{"formula": "Mn5Co3N2", "sg": "Pmm2", "case": "+1.2% shear strain between [010] and [100]", "xc": "PET-OMat-S (machine-learned potential)", "energy relative to the unstrained cell [meV/atom]": 0.300, "shear stress [GPa]": 0.763}
{"formula": "Sn₂PtS₄Se₂", "case": "two-dimensional (2D) nanosheet, -1.6% biaxial strain in its plane", "xc": "GGA-PBE", "calculated smallest direct gap [eV]": 1.665}
{"formula": "WMoO₆", "case": "two-dimensional (2D) nanosheet, +1.6% biaxial strain in its plane", "xc": "TPSS", "remark": "doubtful", "ionization energy [eV]": 8.74}
{"formula": "NaLiSe", "sg": "F-43m", "case": "-1.5% biaxial strain in the (001) plane", "xc": "PBE0@PBE", "calculated smallest direct gap [eV]": 4.098}
{"formula": "KCr₂O₄", "sg": "No. 62", "xc": "PBE+U", "largest spin moment on one atom [μB]": 2.930}
{"formula": "InSbSe3", "sg": "R3m", "case": "+1.5% biaxial strain in the (0001) plane", "xc": "rVV10", "volume [Å³/atom]": 27.7}
{"formula": "1T-TiSe2", "sg": "P-3m1", "case": "at 3 GPa", "xc": "optB88-vdW", "lowest optical phonon at the zone centre (negative if imaginary) [cm⁻¹]": 142.1}
{"formula": "TiMo₄Cr₃N₈", "sg": "No. 156", "case": "at 2 GPa", "xc": "r²SCAN", "density of states within about 0.4 eV of the Fermi level [states/eV per atom]": 0.533}
{"formula": "MoSSe", "sg": "No. 187", "xc": "GFN1-xTB (tight binding)", "remark": "doubtful: it relaxed to a cell whose proportions differ from the given one's by over 8%", "lowest optical phonon at the zone centre (negative if imaginary) [cm⁻¹]": 19.17}
{"formula": "Bi₂TiAlO₆", "sg": "No. 123", "xc": "revPBE", "volume [Å³/atom]": 12.0}
{"formula": "Te3MoO12", "sg": "R-3", "case": "+1% biaxial strain in the (0001) plane", "xc": "GGA-PBE", "lattice constant a [Å]": 10.59, "lattice constant c [Å]": 6.380, "density [g/cm³]": 5.390, "mean distance to the nearest neighbour [Å]": 1.928, "shortest distance from Mo to its first shell of neighbours [Å]": 1.910, "longest distance from Mo to its first shell of neighbours [Å]": 1.910}
{"formula": "zinc aluminate spinel", "xc": "revPBE+D3(BJ)", "calculated smallest direct gap [eV]": 4.225}
{"formula": "ZrHfO4", "sg": "I41/a", "xc": "LDA", "calculated smallest direct gap [eV]": 4.145}
{"formula": "GeO2", "sg": "Pna21", "xc": "SevenNet-0 (machine-learned potential)", "energy of formation [eV/atom]": -1.66, "experiment": "GeO2 (phase not stated): formation enthalpy -538 kJ/mol (298 K)"}
{"formula": "yttrium orthoniobate", "sg": "No. 115", "case": "at 6 GPa", "xc": "GW (G₀W₀@PBE)", "calculated smallest direct gap [eV]": 3.162, "experiment": "YNbO4 (C2/c): optical gap 4.4 eV (at an unstated temperature, from Tauc plots of transmittance, on a single crystal)"}
{"formula": "Ba₂NbTiO₆", "sg": "No. 123", "case": "+6.75% shear strain between [100] and [001]", "xc": "LDA", "density of states within about 0.2 eV of the Fermi level [states/eV per atom]": 0.208, "energy relative to the unstrained cell [meV/atom]": 20.39, "shear stress [GPa]": 7.601}